Calculated properties

| Crystal | Space group | Method | Remark | Result | measured |
|---|---|---|---|---|---|
| Sc6CO2N2 | #12 | DFT (r2SCAN) | - | resistivity times mean free path along worst axis 28.2 ×10⁻¹⁶ Ω m² | - |
| Ta3Mo | P21/m | DFT (r2SCAN) | - | elastic constant (C44) 83.2 GPa; elastic constant (C55) 87.4 GPa; elastic constant (C66) 66.7 GPa; elastic constant (C15) 6.9 GPa; elastic constant (C25) -1.7 GPa; elastic constant (C35) 7.6 GPa | - |
| MnRuIr3 | #12 | DFT (r2SCAN) | - | volume 13.9 Å³ per atom | - |
| Ba2MgSbO6 | #166 | DFT (r2SCAN) | - | volume 14.4 Å³ per atom | - |
| Ca2Sc2Si2O | #139 | DFT (r2SCAN) | - | interband ε2 (0.5 eV) 11; interband ε2 (0.75 eV) 14; interband ε2 (1 eV) 12; interband ε2 (1.25 eV) 12; interband ε2 (1.5 eV) 13; interband ε2 (2 eV) 11 | - |
| KAg3Mn(CN)6 | #149 | DFT (r2SCAN) | - | volume 19.1 Å³ per atom | volume 19.88 Å³/atom (293 K, diffraction) |
| CrAuAl2 | P4/mmm | DFT (r2SCAN) | - | largest spin moment within a sphere 3.01 μB | - |
| Tl2Pu2HfSe6 | #12 | r²SCAN+rVV10 | - | net moment 0.91 μB per atom | - |
| SrRh6SbAs3 | #187 | DFT (r2SCAN) | - | plasma frequency 2.84 eV; rms Fermi velocity 3.20 ×10⁵ m/s; resistivity times mean free path 21.1 ×10⁻¹⁶ Ω m²; lowest plasma frequency 2.79 eV; highest plasma frequency 2.94 eV; resistivity times mean free path along best axis 19.6 ×10⁻¹⁶ Ω m² | - |
| SrPtRuO6 | #149 | DFT (r2SCAN) | - | elastic constant (C11) 209 GPa; elastic constant (C12) 129 GPa; elastic constant (C13) 63.7 GPa; elastic constant (C33) 98.5 GPa; elastic constant (C44) 33.7 GPa; elastic constant (C15) 11.4 GPa | - |
| LiMgPtGe | #216 | DFT (r2SCAN) | - | permittivity at 633 nm (ε1) -2.5; permittivity at 633 nm (ε2) 2.6 | - |
| SrPd2Zn | R-3m | DFT (r2SCAN) | - | bulk modulus 89 GPa | - |
| RuO2 (ruthenium oxide) | #136 | DFT (r2SCAN) | - | absorption of a small sphere in water (400 to 700 nm) 21 μm²/μm³; absorption of a small sphere in water (700 to 1350 nm) 8.4 μm²/μm³ | - |
| HfTeSe | #11 | r²SCAN+rVV10 | - | interband ε2 (0.5 eV) 0.17; interband ε2 (0.75 eV) 0.46; interband ε2 (1 eV) 1.1; interband ε2 (1.25 eV) 4.0; interband ε2 (1.5 eV) 13; interband ε2 (2 eV) 20 | - |
| YRu2AlC | #63 | DFT (r2SCAN) | - | bulk modulus 163 GPa | - |
| Nb6MoSn | #200 | DFT (r2SCAN) | - | colour CIELAB (L*) 83; colour CIELAB (a*) 0.00; colour CIELAB (b*) 3; colour CIELAB (C*) 3 | - |
| BaSrZn3 | #63 | r²SCAN+rVV10 | - | mean Bader basin volume (Ba) 37.0 Å³; mean Bader basin volume (Sr) 20.8 Å³; mean Bader basin volume (Zn) 29.4 Å³ | - |
| pyrite-type platinum diphosphide | - | r²SCAN shifted to the HSE06 gap | - | direct absorption at 589 nm 0.00 per μm; efficiency of an ideal solar cell 0.5 μm thick by direct absorption 15.3 % | - |
| U2Rh2In | P4/mbm | DFT (r2SCAN) | metallic, and in good metals electrons carry most of the heat | bulk over shear modulus 3.12; longitudinal sound speed 3.65 km/s; transverse sound speed 1.73 km/s; mean sound speed 1.94 km/s; Debye temperature 210 K; minimum lattice thermal conductivity 0.52 W/(m K) | - |
| RbBePuSe3 | #11 | r²SCAN+rVV10 | - | nearest neighbours (Be–Se) 2.18 Å; nearest neighbours (Pu–Se) 2.88 Å; nearest neighbours (Rb–Se) 3.42 Å | - |
| LaSc2S3 | #164 | DFT (r2SCAN) | - | elastic constant (C11) 155 GPa; elastic constant (C12) 52.0 GPa; elastic constant (C13) 76.7 GPa; elastic constant (C33) 141 GPa; elastic constant (C44) 78.3 GPa; elastic constant (C14) 28.1 GPa | - |
| CsK2Mg2F7 | #139 | DFT (r2SCAN) | - | field gradient Vzz (Cs) 1.75 ×10²¹ V/m²; field gradient's asymmetry (Cs) 0.00; quadrupole coupling size (Cs) 0.145 MHz; highest NQR line (Cs) 0.031 MHz; field gradient Vzz (K) -1.06 ×10²¹ V/m²; field gradient's asymmetry (K) 0.00 | - |
| MnFe6Ge | #187 | DFT (r2SCAN) | - | nearest neighbours (Fe–Fe) 2.45 Å; nearest neighbours (Fe–Ge) 2.58 Å; nearest neighbours (Mn–Fe) 2.58 Å | - |
| ordered Cs0.5Rb0.5I | #123 | r²SCAN+rVV10 | - | mean Bader charge (Cs) 0.80 e; mean Bader charge (Rb) 0.83 e; mean Bader charge (I) -0.81 e | - |